Simulation summary

Formula	Space group	Case	Method	Remark	Result	experimental value
orthorhombic ordered CuZnS0.5Se1.5	Cmmm	-	GGA-PBEsol	-	formation energy -0.25 eV atom⁻¹	-
monoclinic ordered Hg0.5Zn0.5Se	Cm	-	r²SCAN	-	average volume per atom 26.0 Å^3/atom	-
monoclinic K2Li2HfTe4	C2/m	-	SCAN	doubtful	electron band mass 0.35 m_e	-
orthorhombic Pd3Au	Cmmm	-	r²SCAN	-	D(E) averaged from about 0.2 eV below to about 0.2 eV above E_F 1.418 states/eV per atom; Fermi-surface average of v_F 2.760 10⁵ m/s	-
tetragonal ordered In0.5Ga0.5Sb	P-4m2	-	WC	-	average volume per atom 25.7 Å^3/atom	-
monoclinic ordered Zr0.5Ti0.5Te2	P2/m	(100) in-plane biaxial strain of +2.4%, no out-of-plane cell relaxation	rev-vdW-DF2	-	ΔE vs. the undeformed cell 8.734 meV atom⁻¹; mean in-plane stress σ_∥ (positive = tensile) 2.093 GPa	-
InAl2GaAs2Bi2	Cm	-	mBJ	-	calculated energy gap 0.20 eV	-
monoclinic MgCu2SiSSe3	Cm	+0.8% equibiaxial strain in (001)	DD-r2SCANH	-	calculated energy gap 2.44 eV	-
hexagonal HfWN2	P-6	-	GGA-PBEsol	-	average volume per atom 11.3 Å^3/atom	-
trigonal Pt2ZnPb2	P-3m1	-	HISS+SOC	-	D(E) averaged from about 0.2 eV below to about 0.2 eV above E_F 0.353 states/eV per atom	-
alpha-N	Pa-3	started as P213	GW (G0W0@HSE06)	-	calculated energy gap 14.15 eV	N2 (Pa-3): optical gap = 8.5 eV (film, 6 K, VUV absorption)
orthorhombic CsPbBr3	-	uniaxial strain ∥ [010]: -2.4%	SOGGA11-X	-	calculated direct band gap 5.465 eV; median photon energy hν for optical transitions 8.987 eV	-
monoclinic Cu4BeZnGe2Se6Te2	Pm	-	r²SCAN	-	average volume per atom 22.3 Å^3/atom	-
rhombohedral CoIn2SiO6	R3	in the CoIn2GeO6 lattice	r²SCAN	-	mean nearest-neighbour (NN) spacing 1.916 angstrom; average distance from the Si site to its 6 nearest neighbors 1.841 angstrom	-
mawsonite Cu6Fe2SnS8	-	-1.5% equibiaxial strain in (001)	r²SCAN	not the ground state	average volume per atom 17.7 Å^3/atom	unstrained Cu6Fe2SnS8 (P-4m2): volume = 18.22 Å³/atom (diffraction)
cubic NaAu3HfTe4	P-43m	-	MS2	-	formation energy -0.44 eV atom⁻¹	-
cubic NbMnRuGa	F-43m	-3% equibiaxial strain in (001)	MACE-MPA-0 (machine-learned potential)	-	average volume per atom 14.2 Å^3/atom	-
triclinic CuWO4	P-1	-	GGA-PBEsol	-	D(E) averaged from about 0.4 eV below to about 0.4 eV above E_F 0.390 states/eV per atom	-
monoclinic NaGaP	C2/m	-	GGA-PBEsol	-	Debye characteristic temperature from elastic data 293.8 K; m_h* (harmonic average over directions) 0.555 m_e	-
tetragonal Co3Pd5	P4/mmm	-1.5% equibiaxial strain in (001)	HSE	-	calculated energy gap 0.00 eV	-
tetragonal Ta5Os	P4/mmm	-	MACE-MPA-0 (machine-learned potential)	-	G_H 72.88 GPa; VRH-averaged elastic modulus E 200.2 GPa; elastic stiffness constant C11 360.7 GPa; elastic stiffness constant C12 244.1 GPa; elastic stiffness constant C13 203.8 GPa; elastic stiffness constant C33 351.1 GPa	-
orthorhombic B4P3Bi	Amm2	-	r²SCAN	-	G_H 123.6 GPa; VRH-averaged elastic modulus E 285.8 GPa; polycrystalline Poisson's ratio ν (Hill average) 0.156; longitudinal sound velocity v_l (polycrystalline) 7.598 km s⁻¹; polycrystalline transverse sound velocity 4.850 km s⁻¹; Debye characteristic temperature from elastic data 664.3 K	-
monoclinic PtCoSn	C2/m	-	GGA-PBEsol	-	longitudinal sound velocity v_l (polycrystalline) 4.377 km s⁻¹; polycrystalline transverse sound velocity 2.112 km s⁻¹; Debye characteristic temperature from elastic data 285.9 K	-
tetragonal MnFeSe2	P-4m2	-	TM	-	magnetic moment per atom 0.92 μ_B/atom	-
tetragonal NbRu5NiAl5	I-4m2	-	GGA-PBEsol	-	elastic stiffness constant C33 356.6 GPa; elastic stiffness constant C44 113.7 GPa; polycrystalline Poisson's ratio ν (Hill average) 0.280; longitudinal sound velocity v_l (polycrystalline) 6.708 km s⁻¹; polycrystalline transverse sound velocity 3.711 km s⁻¹; Debye characteristic temperature from elastic data 518.6 K	-
monoclinic CuGaO2	Pm	-	HSE	-	calculated energy gap 0.00 eV	CuGaO2 (phase not stated): optical gap = 3.6 eV (direct absorption edge, at F and L points)
rhombohedral Mn2O3	R-3	-	PBEsol+SOC	-	D(E) averaged from about 0.2 eV below to about 0.2 eV above E_F 0.615 states/eV per atom; largest single-site spin moment (m_max) 2.383 Bohr magnetons; largest orbital moment magnitude on any atom 0.003 Bohr magnetons	Mn2O3 (Pbca): ordered moment = 3.1 μB (for Mn, 2 K, neutron powder diffraction)
trigonal IrNi3Ag6Al2	P3m1	-	GGA-PBEsol	-	calculated energy gap 0.00 eV	-
rhombohedral Na2ZrSeO6	R-3	-	M06-HF	-	calculated energy gap 11.36 eV	-
orthorhombic Zr4CrCN4	Imm2	-	PBEsol+DMFT	-	max. long-lived d moment (PM state) 2.195 Bohr magnetons; instantaneous d-shell moment (maximum over sites) 2.739 Bohr magnetons	-
tetragonal KF5	I41/amd	-	GGA-PBEsol	-	electron band mass 0.47 m_e	-
hexagonal RbCdCO3F	P-6m2	-	PBEsol+D3(BJ)	-	calculated energy gap 1.86 eV	optical gap = 5.05 eV (powder, diffuse reflectance)